First-principles data

crystal & symmetry & system & functional & remark & computed band gap Eg [eV] & measured \\
\hline
YTaN2O(100) & Pnma, No. 62 & 5.7 Å film & HISS+SOC & - & 3.57 & bulk YTaN2O (alloy, Pnma): band gap 2.1 eV (diffuse reflectance) \\
BaAgVTe3(010) & P21/m, No. 11 & 8.5 Å film & HISS & - & 0.46 & - \\
Ag7Cu3(101) & P4/mmm, No. 123 & 8.4 Å film & DFT-PBEsol & - & 0.00 & - \\
ZnGa4As4S(11-20) & R3m, No. 160 & 4.0 Å film & HISS+SOC & - & 2.56 & - \\
Mn2Pt6Ni(001) & Fmmm, No. 69 & 17.4 Å film & DFT-PBEsol & not the ground state & 0.00 & - \\
ReCr2O6(101) & P42/mnm, No. 136 & 8.0 Å film & HISS & - & 2.49 & - \\
Au3Ag & P63/mmc, No. 194 & - & DFT-HSE06 & - & 0.00 & - \\
CaMg3F8 & Immm, No. 71 & - & DFT-HSE06 & - & 9.08 & - \\
ScAuAgGa(110) & F-43m, No. 216 & 4.6 Å film & DFT-HSE06 & - & 0.00 & - \\
ThSb & Pm-3m & - & DFT-HSE06 & - & 0.00 & - \\
Sn3Si2GeN8 & Cm, No. 8 & - & evGW0@r2SCAN & - & 2.38 & - \\
MgZn4Se4Te(010) & Cm, No. 8 & 4.1 Å film & HISS & - & 3.84 & - \\
CoCl3 & C2/m & sheet, 1 layer & DFT-HSE06 & - & 3.54 & - \\
Y4PdZn2Al(10-10) & R-3m, No. 166 & 5.7 Å film & DFT-PBEsol & - & 0.00 & - \\
TlI3 & Pnma & - & DFT-PBEsol & - & 1.45 & - \\
Ti2V3Si4 & P21/c, No. 14 & - & HISS & - & 0.00 & - \\